Computed values

At the LDA level, a neutral Rh-on-Pt antisite in RhPtO4 in Cmmm (24-atom cell) shows an average DOS within approximately ±0.4 eV of the Fermi level of 0.586 states/eV per atom.

At the GFN1-xTB (tight binding) level, Si3C in P-4m2 (under +1.2% of biaxial strain in the (001) plane) shows an average DOS within approximately ±0.4 eV of the Fermi level of 0.194 states/eV per atom.

At the LDA level, neutral interstitial silicon in sinoite (Si2N2O) (30-atom cell, from the pure elements) (remark: doubtful: it includes the strain energy of another functional's geometry) shows a formation energy E_f of 4.9 eV.

According to PBE+D4, a 2D sheet of ZnSiCS in No. 160 (5 layers) (remark: doubtful) has a work function Φ of 3.8 eV.

At the MACE-MPA-0 (machine-learned potential) level, a (110)-oriented L10 PdNi surface in No. 123 (5.6 Å film) shows a surface energy σ of 1.8 J/m2.

At the PBE level, TaNbV2O10 in No. 6 shows a theoretical maximum gap around the Fermi energy of 1.304 eV and a theoretical electronic gap between occupied and empty levels of 1.304 eV.

According to optB86b-vdW, Pt5S2Se8 in No. 164 has an average DOS within approximately ±0.4 eV of the Fermi level of 0.243 states/eV per atom.

According to PBEsol, the (10-10) surface of NiZnGa2 in P-3m1 (13.3 Å film) has a mean NN distance of 2.365 Å, a geometric slab thickness excluding atomic radii of 11.36 Å and a minimum atomic pair distance r_min of 2.297 Å.

According to SCAN, GeCSi6 in No. 8 (remark: doubtful: it includes the strain energy of another functional's geometry) has a mixing enthalpy with respect to Cm GeSi3 and Cm CSi3 of 130.8 meV per atom.

According to PBE, a neutral S vacancy (next to 3 Ta) in CrTaS4 in P-6m2 (24-atom cell) has an average DOS within approximately ±0.4 eV of the Fermi level of 0.452 states/eV per atom.

According to LDA+U, ZrHf3O8 in No. 21 has an electron effective mass of 0.60 m_e.

At the PBEsol level, a (010)-oriented ZrP2 surface in No. 62 (3.5 Å film) shows a work function Φ of 4.5 eV.

According to MS2, a (100)-oriented LuNi2B2C surface in No. 139 (5.1 Å film) has a work function Φ of 4.3 eV.

At the rev-vdW-DF2 level, an iron substitutional on molybdenum in WMoSe2Te2 in No. 6 (1 in 4) shows a total spin moment per cell of 2 μ_B and a maximum local spin moment of 1.420 μ_B.

According to PBE, a germanium substitutional on silicon (next to 2 Co and 2 Ni) in CoNi2Si6 in No. 71 (8.33% Ge) has an average DOS within approximately ±0.4 eV of the Fermi level of 0.210 states/eV per atom.

At the r²SCAN level, a bismuth substitutional on tantalum in 1T-TaS2 in No. 164 (11.1% Bi) (remark: doubtful: the cells may differ in a second way, such as a distortion that only some of them made, so their differences needn't come from the stated change) shows an average DOS within approximately ±0.4 eV of the Fermi level of 0.298 states/eV per atom.

At the PBE+D3(BJ) level, a 2D sheet of NbWReS6 in No. 8 (1 layer) shows a cleavage energy of 0.5 J/m2.

At the AM05 level, a (101)-oriented Na4SSe surface in No. 123 (15.3 Å film) shows an E_vac − E_VBM of 3.7 eV.

At the PBEsol level, Cd4GeSiO8 in P3m1 shows a unit cell dimension a of 6.432 Å and a lattice parameter c of 5.260 Å.

At the PBEsol level, Mo shows an average DOS within approximately ±0.2 eV of the Fermi level of 0.612 states/eV per atom and a mean magnitude of the group velocity on the Fermi surface of 8.070 10⁵ m/s.

At the SevenNet-0 (machine-learned potential) level, NaCrSe2 in No. 166 shows a cell volume per atom of 21 Å3/atom. When it is measured, the volume is 20.34 Å³/atom (4 K, diffraction).

According to PET-OMat-S (machine-learned potential), HfNb2CN2 in Imm2 (remark: without LO-TO splitting) has an ω_max(Γ) of 638 cm-1.

According to PBEsol+U, GdTh2Fe9 in No. 160 has an average DOS within approximately ±0.4 eV of the Fermi level of 1.184 states/eV per atom, a spin polarization near EF of -33.48 % and a maximum local spin moment of 6.741 μ_B.

According to PBE, a neutral vacancy on the zinc sublattice in ZnO in No. 216 (32-atom cell, Zn-rich) has a formation energy E_f of 5.2 eV.

At the LDA level, a (11-20)-oriented InGaTe2 surface in No. 166 (4.2 Å film) shows an electron affinity χ of 5.0 eV.

At the r2SCAN+D3(BJ) level, a 2D sheet of Sn3Se3S2O shows an E_mix (reference: Sn3Se4S2 and Sn3S2O4 sheets of the same type) of 52.33 meV per atom.

According to r²SCAN, a neutral vacancy on the silicon sublattice (site 2 of 3) in TaSi3C4 in No. 156 (32-atom cell) has an average DOS within approximately ±0.4 eV of the Fermi level of 0.221 states/eV per atom.

At the PBE level, a (100)-oriented TiPtSiGe surface in No. 31 (5.5 Å film) shows a surface energy σ of 1.5 J/m2.

At the PET-MAD-S 1.6 (machine-learned potential) level, a (100)-oriented AgAl5 surface in No. 12 (21.2 Å film) shows a surface energy σ of 1.0 J/m2.

At the vdW-DF level, a sheet of BiSbTe3 in R3m (1 layer) shows an electron affinity χ of 4.2 eV.

At the MACE-MPA-0 (machine-learned potential) level, W2TiMoSi8 in No. 2 shows a formation enthalpy of -0.4 eV per atom.

According to PBEsol, a (001) film of Sr2FeO4 (about 12 Å thick (on the ordered crystal's own axes), with Mg for the outermost Sr) has a theoretical band-gap energy of 0.0 eV.